Calculated properties

Ga2InP3 (P3m1) (-2.25% biaxial strain in the (0001) plane, other dimensions held) was studied in r²SCAN, where its electron effective mass equals 0.35 m₀.
Within DFT-LDA, paraelectric LiNbO3 (R-3c) (at 3 GPa) is found to have an electron effective mass of 0.58 m₀.
Within GGA-PBE, SnAl2HfO6 (P4/mmm) is found to have an electron effective mass of 0.48 m₀.
Na2VAlO4 (C2/m) (spins alternating (001) planes) was studied in GGA-PBE, where its ρ equals 3.821 g/cm^3 and its ⟨dNN⟩ equals 2.071 angstrom.
Within GGA-PBE, Ti4C3N (Pm-3m) (on the lattice of Hf4C3N) is found to have a ⟨dNN⟩ of 2.310 angstrom and an average distance from the Ti site to its 6 nearest neighbors of 2.310 angstrom.
Within rev-vdW-DF2, SiSbAsO7 (P6_3) (at 10 GPa) is found to have an electron effective mass of 0.45 m₀.
Within r²SCANh, SnCl4 (P2/c) is found to have a calculated lowest direct bandgap of 3.552 eV.
L10 MnPd (P4/mmm) (+1.5% shear strain between [100] and [001]) was studied in GGA-PBEsol, where its net magnetization equals 0.00 Bohr magnetons per atom.
ordered Mg0.5Hg0.5S (R3m) was studied in MACE-MPA-0 (machine-learned potential), where its elastic stiffness coefficient c44 equals 14.03 GPa, its ν_VRH equals 0.357, its longitudinal acoustic velocity (polycrystalline average) equals 3.971 km/s, its aggregate shear-wave velocity VS equals 1.874 km/s and its Debye characteristic temperature from elastic data equals 214.3 K.
Within RPBE, CuCrAsBr (R3m) is found to have a highest spin moment of any atom of 3.135 μB.
ordered Mg0.5Zn0.5O (Pm) (+2% biaxial strain in the (010) plane) was studied in GGA-PBEsol, where its electron effective mass equals 0.25 m₀.
CSi3 (P3) was studied in GGA-PBE, where its atomic volume equals 15.0 Å^3/atom.
PtTe2 (P-3m1) was studied in GGA-PBE, where its atomic volume equals 25.7 Å^3/atom. Measurements on it find a volume of 24.43 Å³/atom (diffraction).
Within r²SCAN, Sc3Ga2Al3N8 (Cm) is found to have a direction-averaged hole mass mh (harmonic mean) of 0.483 m₀.
ordered Ge2.5Si0.5N4 (I-4) was studied in PET-OMAD-S+D3(BJ) (machine-learned potential), where its lowest zone-center optical phonon frequency (negative if imaginary) equals 148.5 cm^-1.
Within GGA-PBEsol, tetragonal HfO2 is found to have a calculated electronic band gap of 4.73 eV. As measured, HfO2 (phase not stated) has a band gap of 5.6 eV.
Within r²SCAN, MnNi2SeO6 (R3) is found to have a net magnetization of 0.50 Bohr magnetons per atom.
Within GGA-PBEsol, CsTlCl3 (Fm-3m) is found to have an atomic volume of 33.6 Å^3/atom.
Cs2FCl (R-3m) was studied in GGA-PBEsol, where its electron effective mass equals 0.40 m₀.
MgGeSb2 (Pna21) (+0.5% biaxial strain in the (001) plane) was studied in r²SCANh, where its calculated electronic band gap equals 1.18 eV.
CuPt-ordered GaP0.5As0.5 (R3m) was studied in GGA-PBEsol, where its cell parameter a equals 3.917 angstrom, its c equals 19.49 angstrom, its ρ equals 4.718 g/cm^3 and its ⟨dNN⟩ equals 2.375 angstrom.
Within DFT-LDA, AlBN2 (R3m) is found to have an atomic volume of 8.0 Å^3/atom.
Within r²SCAN, ordered Sn0.1875Si0.3125Ge0.5 (Pmm2) is found to have a calculated electronic band gap of 0.16 eV.
Within MACE-MPA-0 (machine-learned potential), rhombohedral GeTe (-1.5% biaxial strain in the (0001) plane) is found to have a lowest zone-center optical phonon frequency (negative if imaginary) of 120.2 cm^-1.
Within GGA-PBE, KLaTi2O6 (Pmm2) (-2.4% uniaxial strain along [001]) is found to have a cell parameter a of 3.940 angstrom, a cell length b of 7.903 angstrom, a c of 3.905 angstrom, a ρ of 5.049 g/cm^3, a ⟨dNN⟩ of 2.096 angstrom and a shortest Ti–neighbor distance in the first coordination shell of 1.916 angstrom.
TaMoN2 (P63/mmc) was studied in GGA-PBE, where its electronic density of states near the Fermi level (within about 0.2 eV) equals 0.278 states/eV per atom.
Within LAK, a free-standing 2D crystal of Tl4O3 (+2% biaxial strain in its plane) is found to have a conduction band minimum below the vacuum level of 3.34 eV.
Within PET-OMat-S (machine-learned potential), InAlNSb (P3m1) (-2% uniaxial strain along [0001]) is found to have an atomic volume of 22.0 Å^3/atom.
Sc4In3N7 (R-3m) (R-3m order with 29% unlike pairs) was studied in GGA-PBE, where its atomic volume equals 12.2 Å^3/atom.
Within GGA-PBEsol, ordered AlP0.5Sb0.5 (R3m) (remark: doubtful) is found to have an electron effective mass of 0.16 m₀.
BaSrZr2O6 (Amm2) (+3% shear strain between [010] and [001]) was studied in rigid-ion Morse (force field) (remark: doubtful), where its total energy per atom referenced to zero strain equals 6.335 meV per atom and its stress in shear equals 4.651 GPa.
HfSi (P6_3/mmc) was studied in PET-OMat-S (machine-learned potential), where its formation energy from the elements equals -0.15 eV atom⁻¹. In experiments on HfSi (Pnma), the formation enthalpy is -34 kcal/mol (298 K, listed as formation energy).